DFT results

CsCl-type AuCs by CHGNet 0.3.0 (machine-learned potential) → volume per atom 43 Å3/atom [measured: volume = 38.71 Å³/atom (diffraction)]
ScGa2AlO6 (R3), -3% biaxial strain in the (0001) plane by DFT (PBE) → volume per atom 10 Å3/atom
ordered InP0.25Sb0.75 (Cm), +2.4% biaxial strain in the (010) plane by PET-OMAD-S+D3(BJ) (machine-learned potential) → strain energy 9.608 meV atom⁻¹, average in-plane stress (tensile positive) 2.052 GPa
BiLa4Sb (Cmmm) by SevenNet-l3i5 (machine-learned potential) → G_H 15.27 GPa, polycrystalline Young's modulus (Hill) 41.64 GPa, highest zone-center phonon frequency of the computed cell 113.7 cm^-1, relative energy vs. I4mm ordering 1.714 meV atom⁻¹
PtRu5NbTa (Pmm2), -2% biaxial strain in the (001) plane by DFT (PBE) → volume per atom 15 Å3/atom
ordered CdTe0.5Se0.5 (P-4m2), -1.5% biaxial strain in the (001) plane by DFT (PBE) → computed VBM–CBM gap 0.4 eV
Cs3LaBr6 (Fm-3m) by PET-OMAD-S (machine-learned potential) → volume per atom 48 Å3/atom
Sn8AuSb (C222), +1.5% biaxial strain in the (100) plane by DFT (PBE) → cell parameter a 6.535 Å, length of lattice vector b 12.76 Å, unit-cell edge length c 6.880 Å, volumetric mass density 7.340 g/cm³, mean NN distance 2.971 Å, smallest first-neighbour distance of tin 2.937 Å
hcp Ni by DFT (PBEsol) → cell parameter a 2.447 Å, unit-cell edge length c 4.014 Å, volumetric mass density 9.367 g/cm³, mean NN distance 2.447 Å, smallest first-neighbour distance of nickel 2.447 Å, largest Ni–ligand distance in the first coordination shell 2.454 Å [measured: a = 2.495, c = 4.088 Å (α, hcp, 298 K); Ni (Fm-3m): density = 8.9 g/cm³ (fibre)]
fluorite-type CoSi2, +1.6% biaxial strain in the (001) plane, other dimensions held by DFT (PBEsol) (remark: without LO-TO splitting) → maximum zone-center phonon frequency (no LO-TO splitting) 330 cm^-1
AlMo4Se8 (F-43m) by DFT (PBEsol) → formation energy from the elements -0.7 eV/atom
pyrite-type PdAs2 by r2SCAN meta-GGA → volume per atom 18 Å3/atom [measured: volume = 17.81 Å³/atom (diffraction)]
GaSbTe3 (Cc) by DFT (PBE) → volume per atom 36 Å3/atom
ZnIn2GeO6 (R-3) by DFT (PBE) (remark: doubtful) → harmonic average of the effective mass of holes over crystal directions 1.352 m_0
GeSiO4 (P-421m) by RPBE → computed VBM–CBM gap 3.1 eV
MgMn6Sn6 (P6/mmm), spins alternating (0001) planes by DFT (PBEsol) → average DOS within approximately ±0.4 eV of the Fermi level 0.745 states/eV per atom, maximum local spin moment 2.384 μB, energy relative to the FM-initialized state 34.36 meV per Mn atom [measured: MgMn6Sn6 (P6/mmm): ordered moment = 2.32 μB (powder, for Mn, 2 K, neutron diffraction)]